{"formula": "C", "sg": "R-3m, rhombohedral", "case": "under biaxial strain of -2% in the (0001) plane", "xc": "GFN1-xTB (tight binding)", "elastic strain energy [meV per atom]": 34.06, "⟨σ∥⟩ (tension positive) [GPa]": -33.20}
{"formula": "Ca3Ga8", "sg": "Immm, orthorhombic", "case": "under biaxial strain of -1% in the (001) plane", "xc": "r2SCAN meta-GGA", "longest center-to-vertex distance in the Ca coordination polyhedron [Å]": 3.414, "strain along the (001) plane normal [%]": 0.351}
{"formula": "Ge2O8SiSn", "sg": "Cmm2, orthorhombic", "xc": "DFT (PBE)", "longest center-to-vertex distance in the O coordination polyhedron [Å]": 2.286}
{"formula": "Bi5Sb3Se12", "sg": "Pm, monoclinic", "xc": "MACE-MPA-0+D3(BJ) (machine-learned potential)", "formation energy from the elements [eV/atom]": -0.4}
{"formula": "Mg2CdZn2O5", "sg": "R3m", "xc": "DFT (PBE)", "me* [m_e]": 0.21}
{"formula": "Ba3O9SnTi2", "sg": "Cmmm, orthorhombic", "case": "under biaxial strain of +2% in the (001) plane, other dimensions fixed", "xc": "DFT (PBE)", "remark": "doubtful", "me* [m_e]": 1.55}
{"formula": "CoRu3Si4", "sg": "Pm, monoclinic", "case": "at the lattice parameters of CoNi3Si4", "xc": "DFT-LDA", "mean density of states in a window of roughly ±0.2 eV centred on EF [states/eV per atom]": 0.649}
{"formula": "AgAlCl6K2", "sg": "Fm-3m, cubic", "case": "under biaxial strain of +1.6% in the (001) plane, other dimensions fixed", "xc": "DFT (PBEsol)", "me* [m_e]": 0.31}
{"formula": "rock-salt FRb", "sg": "Fm-3m, cubic", "case": "under biaxial strain of -1% in the (110) plane", "xc": "DFT (PBE)", "calculated minimum direct energy gap [eV]": 5.598, "experimental value": "unstrained FRb (Fm-3m): optical gap 9.5 eV (lowest absorption peak)"}
{"formula": "AgInO6V2", "sg": "P4/mmm, tetragonal", "case": "P = 8 GPa", "xc": "DFT (PBEsol)", "remark": "doubtful", "net magnetic moment μ [μ_B/atom]": 0.0}
{"formula": "Ag2In", "sg": "P6_3/mmc, hexagonal", "xc": "r2SCAN meta-GGA", "mass per unit volume [g/cm3]": 9.571, "average nearest-neighbor distance [Å]": 2.806, "length of lattice vector a [Å]": 4.781, "cell parameter along the c axis [Å]": 5.795, "mean radius of the first coordination shell around the silver site [Å]": 3.039}
{"formula": "InN8ScY6", "sg": "R-3m, rhombohedral", "xc": "DFT (PBE)", "length of lattice vector a [Å]": 3.430, "cell parameter along the c axis [Å]": 66.47, "mass per unit volume [g/cm3]": 5.921, "average nearest-neighbor distance [Å]": 2.408}
{"formula": "NiNbO2S2", "sg": "Pm", "case": "at 8 GPa", "xc": "DFT (PBEsol)", "cell volume per atom [Å^3/atom]": 13}
{"formula": "Al2SeS", "case": "sheet", "xc": "HSE06 hybrid DFT", "electron affinity (EA) [eV]": 3.8}
{"formula": "cubic CsPbCl3", "sg": "Pm-3m", "xc": "DFT (PBE)", "cell volume per atom [Å^3/atom]": 38, "experimental value": "volume 35.22 Å³/atom (diffraction)"}
{"formula": "AsBr2RbSr2", "sg": "P-6m2, hexagonal", "xc": "r2SCAN meta-GGA", "calculated minimum direct energy gap [eV]": 0.863}
{"formula": "cuprite (Cu2O)", "xc": "DFT (PBEsol)", "remark": "doubtful", "aggregate shear-wave velocity VS [km s⁻¹]": 0.950, "Debye temperature from elastic constants [K]": 138.8, "experimental value": "Debye temperature 182 K (298 K, from Debye-Waller factor, using heavy-atom mass only, X-ray diffraction)"}
{"formula": "GeSi2", "sg": "Cm, monoclinic", "case": "under uniaxial strain of -0.75% in the [001] direction", "xc": "DFT (PBE)", "hole effective mass (harmonic mean over directions) [m_e]": 0.193, "elastic strain energy [meV per atom]": 0.461, "uniaxial stress (tension positive) [GPa]": -0.913}
{"formula": "MnNbS4", "sg": "Amm2, orthorhombic", "case": "under biaxial strain of +2.4% in the (100) plane", "xc": "DFT-LDA", "remark": "doubtful", "mean density of states in a window of roughly ±0.4 eV centred on EF [states/eV per atom]": 0.537}
{"formula": "Al2AsP", "sg": "Imm2, orthorhombic", "xc": "DFT (PBEsol)", "cell volume per atom [Å^3/atom]": 17}
{"formula": "Co2Cr3MnC4", "sg": "Cmcm", "xc": "DFT (PBE)", "length of lattice vector a [Å]": 2.871, "unit cell dimension b [Å]": 9.218, "cell parameter along the c axis [Å]": 13.25}
{"formula": "AlBN2", "sg": "P-4m2, tetragonal", "case": "under biaxial strain of +2% in the (100) plane", "xc": "HSE06@PBE", "calculated minimum direct energy gap [eV]": 4.321}
{"formula": "Hf5N6Nb", "sg": "P-3m1, trigonal", "case": "under biaxial strain of -1% in the (0001) plane", "xc": "PET-OMAD-S (machine-learned potential)", "elastic strain energy [meV per atom]": 2.928, "⟨σ∥⟩ (tension positive) [GPa]": -4.128}
{"formula": "Ta3NbO10", "sg": "Pmm2", "case": "+4.5% uniaxial strain along [001], other dimensions held", "xc": "DFT (PBEsol)", "calculated E_gap [eV]": 1.6}
{"formula": "Ni3Te2", "sg": "P2_1/m, monoclinic", "case": "under biaxial strain of -0.5% in the (001) plane", "xc": "PET-MAD-S 1.6 (machine-learned potential)", "cell volume per atom [Å^3/atom]": 17, "experimental value": "unstrained Ni3Te2 (P21/m): volume 17.41 Å³/atom (diffraction)"}
{"formula": "GaIn3Se3Te", "sg": "P3m1, trigonal", "case": "P = 1 GPa", "xc": "HSE06@PBE", "calculated E_gap [eV]": 0.7}
{"formula": "NbRb2S6Ta", "sg": "Fm-3m, cubic", "xc": "DFT (PBE)", "cell volume per atom [Å^3/atom]": 23}
{"formula": "GeSi", "sg": "Pmma, orthorhombic", "case": "under biaxial strain of -1% in the (100) plane", "xc": "DFT (PBEsol)", "calculated minimum direct energy gap [eV]": 0.330}
{"formula": "WS2", "case": "sheet, +3% uniaxial strain along a shortest lattice vector", "xc": "rSCAN", "VBM depth below vacuum [eV]": 5.9}
{"formula": "GdMn2F8", "sg": "I-42m", "xc": "PBE+U", "net magnetic moment μ [μ_B/atom]": 1.5}
{"formula": "Ag2BrCl", "sg": "R-3m, rhombohedral", "case": "under biaxial strain of +3% in the (0001) plane", "xc": "PBE0@PBE", "calculated minimum direct energy gap [eV]": 2.816}
{"formula": "21R-SiC", "sg": "R3m", "case": "+1.6% biaxial strain in the (10-10) plane, other dimensions held", "xc": "MEAM (force field)", "elastic strain energy [meV per atom]": 8.923, "⟨σ∥⟩ (tension positive) [GPa]": 8.360}